Simulation summary

crystal, symmetry, system, method, remark, result, expt.
rock-salt NpN, -, -, r²SCAN, doubtful, shear modulus (Hill average) 49.58 GPa; Young's modulus (Hill average) 135.9 GPa; elastic constant C11 314.9 GPa; elastic constant C12 106.0 GPa; elastic constant C44 28.55 GPa; Poisson's ratio (Hill average) 0.371, -
Hf₂FeSi, Cmcm, -, MACE-MPA-0 (machine-learned potential), -, shear modulus (Hill average) 69.54 GPa; Young's modulus (Hill average) 176.1 GPa; Poisson's ratio (Hill average) 0.266; longitudinal speed of sound in a polycrystal 4.393 km/s; transverse speed of sound in a polycrystal 2.480 km/s; elastic Debye temperature 324.6 K, -
K2MnBr4, I4/mmm, on the lattice of Rb2MnBr4, MACE-MPA-0 (machine-learned potential), -, shear modulus (Hill average) 6.85 GPa; Young's modulus (Hill average) 17.17 GPa; elastic constant C11 24.16 GPa; elastic constant C12 5.23 GPa; elastic constant C13 7.07 GPa; elastic constant C33 17.81 GPa, -
ScSeTe, P1̄, -, GGA-PBEsol, -, shear modulus (Hill average) 24.29 GPa; Young's modulus (Hill average) 62.11 GPa; Poisson's ratio (Hill average) 0.279; longitudinal speed of sound in a polycrystal 3.795 km/s; transverse speed of sound in a polycrystal 2.102 km/s; elastic Debye temperature 237.4 K, -
InGa3Al3As7, R3m, -, GGA-PBEsol, -, shear modulus (Hill average) 38.36 GPa; Young's modulus (Hill average) 96.83 GPa; elastic constant C11 125.4 GPa; elastic constant C12 41.80 GPa; elastic constant C13 35.01 GPa, -
NbCo₄Pt, F4̄3m, -, r²SCAN, doubtful, shear modulus (Hill average) 84.12 GPa; Young's modulus (Hill average) 224.3 GPa; elastic constant C11 330.2 GPa; elastic constant C12 171.3 GPa; elastic constant C44 87.40 GPa; Poisson's ratio (Hill average) 0.333, -
K2CdSiTe4, I-42m, -, PET-MAD-S 1.6 (machine-learned potential), -, shear modulus (Hill average) 11.37 GPa; Young's modulus (Hill average) 28.61 GPa; elastic constant C11 31.49 GPa; elastic constant C12 13.55 GPa; elastic constant C13 8.79 GPa; elastic constant C33 55.41 GPa, -
TiWNi₂Si₂, P2₁/m, -, PET-OMat-S (machine-learned potential), -, shear modulus (Hill average) 102.3 GPa; Young's modulus (Hill average) 263.2 GPa; Poisson's ratio (Hill average) 0.287; longitudinal speed of sound in a polycrystal 6.280 km/s; transverse speed of sound in a polycrystal 3.433 km/s; elastic Debye temperature 485.7 K, -
MgInF5, Immm, -, GGA-PBEsol, -, shear modulus (Hill average) 29.53 GPa; Young's modulus (Hill average) 78.88 GPa; Poisson's ratio (Hill average) 0.336; longitudinal speed of sound in a polycrystal 5.446 km/s; transverse speed of sound in a polycrystal 2.708 km/s, -
Ge2SnC2, C2/m, -, PET-OMAD-S (machine-learned potential), doubtful: it relaxed to a cell whose proportions differ from the given one's by over 8%, shear modulus (Hill average) 38.00 GPa; Young's modulus (Hill average) 98.81 GPa; Poisson's ratio (Hill average) 0.300; longitudinal speed of sound in a polycrystal 4.530 km/s; transverse speed of sound in a polycrystal 2.421 km/s; elastic Debye temperature 328.3 K, -
CuInTe₂, Pmn2₁, -, PET-MAD-S 1.6 (machine-learned potential), -, shear modulus (Hill average) 16.96 GPa; Young's modulus (Hill average) 45.17 GPa; energy relative to the I-42d structure 49.38 meV/atom; Poisson's ratio (Hill average) 0.332; longitudinal speed of sound in a polycrystal 3.372 km/s; transverse speed of sound in a polycrystal 1.691 km/s, "CuInTe2 (I-42d): longitudinal speed of sound = 3.516 km/s (polycrystal, 295 K, ultrasonic pulse-echo), transverse speed of sound = 1.85 km/s (at room temperature, by ultrasonic pulse-echo, on a polycrystal); CuInTe2 (chalcopyrite, I-42d): Young's modulus = 64 GPa (ultrasound); CuInTe2 (I-42d): Poisson's ratio = 0.313"
CrCu₂, I4/mmm, -, PET-OMat-S (machine-learned potential), -, shear modulus (Hill average) 38.81 GPa; Young's modulus (Hill average) 104.5 GPa; highest zone-centre vibration of the computed cell 240.3 cm⁻¹; Poisson's ratio (Hill average) 0.346, -
AuCd₂InSe₄, I4̄2m, -, GGA-PBEsol, -, shear modulus (Hill average) 12.95 GPa; Young's modulus (Hill average) 36.07 GPa; elastic constant C11 67.31 GPa; elastic constant C12 50.74 GPa; elastic constant C13 49.94 GPa; elastic constant C33 66.84 GPa, -
Al₄NP₂Sb, P3m1, -, PET-OMat-S (machine-learned potential), -, shear modulus (Hill average) 24.53 GPa; Young's modulus (Hill average) 66.60 GPa; elastic constant C11 97.41 GPa; elastic constant C12 69.31 GPa; elastic constant C13 53.28 GPa; elastic constant C33 164.4 GPa, -
C₁₄H₁₂F₄Br₂N₂, P2₁/c, -, PET-MAD-S 1.6+D3(BJ) (machine-learned potential), -, shear modulus (Hill average) 5.51 GPa; Young's modulus (Hill average) 13.84 GPa; Poisson's ratio (Hill average) 0.256, -
ZrScZn₄, P6₃mc, -, PET-OMAD-S (machine-learned potential), -, shear modulus (Hill average) 49.11 GPa; Young's modulus (Hill average) 125.8 GPa; elastic constant C11 164.2 GPa; elastic constant C12 59.90 GPa; elastic constant C13 63.44 GPa; elastic constant C33 157.0 GPa, -